Simulation summary

PbF4 (space group C2/c)
functional: PET-MAD-S 1.6+D3(BJ) (machine-learned potential)
volume per atom: 12.3 Å³/atom
measured: PbF4 (I4/mmm): volume = 14.48 Å³/atom (diffraction)

SrInSn4 (space group Immm)
functional: MACE-MPA-0 (machine-learned potential)
heat of formation: -0.27 eV per atom

Cd5MgSe4Te2 (space group P3m1)
functional: SOGGA
elastic constant C33: 73.50 GPa
elastic constant C44: 11.91 GPa
νH: 0.369
polycrystalline P-wave velocity: 3.493 km/s
vt (polycrystal): 1.589 km/s
θD from elastic constants: 172.6 K

TaSn4S6Se4 (space group P3m1)
functional: HSE
remark: doubtful: it includes the strain energy of another functional's geometry
heat of formation: -0.48 eV per atom